## La4Al6O15 (C2/c)
PBEsol, at the ground state's structure results
estimated energy separation from the Ce³⁺ 5d state to the conduction band minimum: 0.05 eV

## Ba<sub>6</sub>PtTi<sub>5</sub>O<sub>18</sub> (No. 156)
HSE06 results
theoretical electronic band gap: 3.63 eV

## ScTi<sub>2</sub>N (No. 65), He<sub>i</sub> center
r²SCAN results
He–host binding energy for a single guest atom: -2.02 eV
relaxation volume of one He interstitial: 4.3 Å³
net cell magnetic moment change ΔM for one added He atom: 0.00 μB

## HfRh<sub>6</sub>Al<sub>5</sub> (No. 65), v<sub>Hf</sub> (q = 0) center, Hf-rich growth conditions
r²SCAN results
defect formation enthalpy ΔH<sub>f</sub>: 2.20 eV

## CaLa2Bi2 (P4/mbm)
r²SCAN+rVV10 results
theoretical electronic band gap: 0.00 eV

## UBa2S6 (P42/nmc)
r²SCAN results
atomic volume: 26.4 Å³/atom
lab value: volume = 25.62 Å³/atom (100 K, diffraction)

## NaAlSe<sub>2</sub> (No. 122)
r²SCAN+rVV10 results
formation energy from the elements: -1.22 eV/atom

## BiSb<sub>2</sub> (No. 164)
r²SCAN+rVV10 results
bulk elastic modulus: 38 GPa

## La<sub>2</sub>Cu(SeO<sub>3</sub>)<sub>4</sub> (No. 14)
r²SCAN results
theoretical electronic band gap: 1.89 eV

## CuAl<sub>2</sub>AsSe<sub>2</sub> (No. 119), (100) facet
HSE06, as a correction to r²SCAN+rVV10 results
HSE06 ionisation potential (IP): 5.69 eV
electron affinity χ calculated with HSE06: 3.77 eV

## Bi<sub>3</sub>InTe<sub>6</sub> (No. 160)
HSE06+D3 results
net magnetization: 0.00 Bohr magnetons per atom

## Zn<sub>2</sub>OSe (No. 122), start: r²SCAN, carriers: holes
G0W0@r²SCAN results
hole mass m<sub>h</sub> at the G_0W_0 level (min. over directions): 0.75 m_e
hole mass m<sub>h</sub> at the G_0W_0 level (max. over directions): 4.57 m_e
assured DOS mass m<sub>d</sub>* for holes from G₀W₀: 3.10 m_e
G0W0 Fermi surface complexity factor for holes: 2.5
assured Fermi surface complexity factor for holes from G0W0: 2.5